Crystal; Symmetry; Functional; Result; experiment
KBa2RhH8; P-3m1; hybrid DFT (HSE06); "calculated lowest direct bandgap 3.51 eV; calculated band-gap energy (incl. SOC) 2.67 eV"; -
rhombohedral Ni3Na2Cl8; R-3m; hybrid DFT (HSE06); calculated lowest direct bandgap 4.38 eV; -
ilmenite SnZnO3; -; GW (G0W0 from r2SCAN); "calculated lowest direct bandgap 3.85 eV; spectral weight of the quasiparticle peak at the VBM 0.77; Z_CBM 0.84; calculated band-gap energy (incl. SOC) 3.74 eV; calculated min. direct gap (incl. SOC) 3.84 eV"; band gap 3.7 eV (powder, optical absorption)
monoclinic NiCuO2; C2/m; hybrid DFT (HSE06); calculated lowest direct bandgap 3.61 eV; -
orthorhombic AuLaSe2; Pbcm; r2SCAN+rVV10; "calculated lowest direct bandgap 1.55 eV; calculated band-gap energy (incl. SOC) 1.30 eV"; -
triclinic C5H5NIBr; P-1; hybrid DFT (HSE06); "calculated lowest direct bandgap 2.91 eV; calculated band-gap energy (incl. SOC) 2.61 eV; calculated min. direct gap (incl. SOC) 2.65 eV"; -
orthorhombic VLiRb2S4; Fddd; hybrid DFT (HSE06); "calculated lowest direct bandgap 2.58 eV; calculated band-gap energy (incl. SOC) 2.58 eV"; -
Ca2HfWO6; P21/c; hybrid DFT (HSE06); calculated lowest direct bandgap 1.59 eV; -
triclinic C16H16N4O4; P-1; hybrid DFT (HSE06); "calculated lowest direct bandgap 3.64 eV; calculated band-gap energy (incl. SOC) 3.60 eV"; -
Ce3OsI3; P21/m; r2SCAN+rVV10; "calculated lowest direct bandgap 0.26 eV; calculated band-gap energy (incl. SOC) 0.10 eV"; -
Ba2BiSbO6; C2/m; hybrid DFT (HSE06); "calculated lowest direct bandgap 3.96 eV; calculated band-gap energy (incl. SOC) 2.53 eV; calculated min. direct gap (incl. SOC) 3.68 eV"; -
orthorhombic CoCs2SiO4; Cmc21; hybrid DFT (HSE06); calculated lowest direct bandgap 4.42 eV; -
InTe; P63/mmc; hybrid DFT (HSE06); "calculated lowest direct bandgap 1.09 eV; calculated band-gap energy (incl. SOC) 0.89 eV; calculated min. direct gap (incl. SOC) 0.97 eV"; InTe (P63/mmc): band gap 1.8 eV (film, 2 layers, scanning tunnelling spectroscopy)
ZnMnZrS4; Imma; hybrid DFT (HSE06); calculated lowest direct bandgap 0.40 eV; -
cubic YLiCs2F6; Fm-3m; hybrid DFT (HSE06); "calculated lowest direct bandgap 9.65 eV; calculated band-gap energy (incl. SOC) 9.57 eV"; -
monoclinic UCeLi2S4; P2/m; hybrid DFT (HSE06); calculated lowest direct bandgap 0.37 eV; -